Simulation summary

With DFT-PBEsol, we obtain for GST (space group Cm) (biaxially strained by -3% in the (001) plane) a largest Ge–ligand distance in the first coordination shell of 3.201 Å and an ε_zz (z normal to the (001) plane) of 1.467 %. With DFT-PBE, we obtain for LuHgSn (space group F-43m) a formation energy from the elements of -0.21 eV per atom. Calculations on Ti3SiSe8 (space group C2/m) with DFT-PBEsol yield a mean Se-site bond distance (CN = 3) of 2.514 Å. Calculations on delta-titanium hydride (+2.4% strain along [111], no Poisson relaxation) with PET-MAD-S 1.6 (machine-learned potential) (remark: without LO-TO splitting) yield a highest Γ-point phonon frequency of 1307 cm⁻¹. With PET-OMAD-S (machine-learned potential), we obtain for ScInO3 (space group C2/m) (biaxially strained by +2% in the (010) plane) a strain energy E_s of 8.568 meV/atom and an average in-plane stress (tensile positive) of 5.387 GPa. Calculations on AlInPSb (space group R3m) with HSE06@PBE yield a theoretical band gap E_g of 0.73 eV. With DFT-PBEsol, we obtain for InSc4YN6 (space group Cm) (biaxially strained by -1% in the (100) plane) a theoretical band gap E_g of 0.30 eV. With GFN1-xTB (tight binding), we obtain for Ga3AlAs4 (space group I-42m) (+1.5% biaxial strain in the (100) plane) a strain energy E_s of 2.487 meV/atom and an average in-plane stress (tensile positive) of 1.102 GPa. Calculations on BaZnCd2O4 (space group P4/mmm) with DFT-PBE yield a calculated density of 6.388 g/cm³, a mean nearest-neighbor separation of 2.323 Å, a unit-cell edge length a of 4.356 Å, a unit-cell parameter c of 6.735 Å and a mean Zn-site bond distance (CN = 8) of 2.651 Å. Calculations on V2LiO4 (space group Fd-3m) (biaxially strained by -0.75% in the (001) plane) with CHGNet 0.3.0 (machine-learned potential) yield a volume of 10.7 A^3/atom. When unstrained V2LiO4 (Fd-3m) is measured, the volume is 10.00 Å³/atom (295 K, diffraction). Calculations on SnSiGe2O8 (space group C2/m) (ordered C2/m structure with 33% unlike-atom pairs) with DFT-PBE yield a hole effective mass (harmonic mean over directions) of 1.442 m_0 and a ΔE relative to the P-1 configuration of 22.78 meV/atom. With TPSS, we obtain for Mg2GeSiO6 (space group Cc) (uniaxial strain ∥ [010]: +3.6%) a theoretical band gap E_g of 3.82 eV. Calculations on Al2TeSe (space group P4/mmm) with PET-MAD-S 1.6 (machine-learned potential) yield a volume of 20.9 A^3/atom. With PET-OMat-S (machine-learned potential), we obtain for HfTa4NbC6 (space group P3m1) (-2.4% uniaxial strain along [11-20]) a strain energy E_s of 8.752 meV/atom and a uniaxial stress (tension positive) of -10.38 GPa. With HSE06@PBE, we obtain for AlGa3O6 (space group R3) (+3% biaxial strain in the (0001) plane) a theoretical band gap E_g of 4.01 eV. Experiment gives Al0.5Ga1.5O3 (alloy, monoclinic beta, C2/m) a band gap of 5.15 eV (film, XPS energy loss onset). Calculations on InCuI4 (space group R-3m) (biaxially strained by +3% in the (0001) plane) with PBE+D3(BJ) yield a volume of 32.5 A^3/atom. With DFT-PBEsol, we obtain for TiAl2 (space group Cmcm) a DOS within ~0.2 eV of E_F of 0.719 states/eV per atom, an unscreened plasma energy averaged over polarisation directions of 3.605 eV and a bulk resistivity × MFP, directional mean of 13.70 10⁻¹⁶ Ω m². With DFT-PBE, we obtain for anatase titanium dioxide (space group I4_1/amd) (uniaxial strain ∥ [110]: +1%) a volume of 11.7 A^3/atom. Experiment gives unstrained TiO2 (I41/amd) a volume of 11.35 Å³/atom (298 K, diffraction). Calculations on TiVSi2 (space group Cmmm) (+3% strain along [001], no Poisson relaxation) with DFT (LDA) yield a DOS within ~0.2 eV of E_F of 0.665 states/eV per atom, an average electron speed at the Fermi level of 3.172 10⁵ m/s, a strain energy E_s of 9.442 meV/atom and a uniaxial stress (tension positive) of 7.868 GPa. Calculations on Zn2Cs2Cl3Br3 (space group P-6m2) (biaxially strained by +1.2% in the (10-10) plane) with DFT-PBE (remark: doubtful) yield a hole effective mass (harmonic mean over directions) of 1.108 m_0. With MACE-MPA-0 (machine-learned potential), we obtain for a freestanding sheet of titanium nitride iodide (uniaxial strain of +4% parallel to the shortest primitive vector, no Poisson relaxation) a strain energy E_s of 11.68 meV/atom and an in-plane uniaxial stress (+ tensile, − compressive) of 3.924 N/m. Calculations on Sn3Si2GeO12 (space group P2) (at 10 GPa) with DFT-r2SCAN (remark: doubtful) yield a hole effective mass (harmonic mean over directions) of 5.747 m_0. With DFT-PBE, we obtain for AsFe2SbO6 (space group R3m) (remark: not the ground state) a maximum local spin moment of 4.004 μB. Calculations on Sc3Si2N3O4 (space group I-4m2) (under 2.5 GPa) with DFT-r2SCAN yield a theoretical smallest direct gap of 2.628 eV.